Simulation summary

| crystal | space group | system | theory | remark | result | experiment |
|---|---|---|---|---|---|---|
| post-perovskite magnesium metagermanate | - | +1% biaxial strain in the (100) plane | MVS | - | computed E_gap 4.02 eV | unstrained MgGeO3 (Pbca): optical gap 5.68 eV (polycrystal, 295 K, diffuse reflectance) |
| BaPdInGa | R3m | - | PET-MAD-S 1.6 (machine-learned potential) | - | lowest zone-center optical phonon frequency (negative if imaginary) 72.39 cm⁻¹ | - |
| magnesium silicofluoride | Fm-3m | - | DFT-LDA | without LO-TO splitting | highest Γ-point phonon frequency 768 cm⁻¹ | - |
| HfCuIn | P63/mmc | - | DFT (PBEsol) | - | computed E_gap 0.00 eV | - |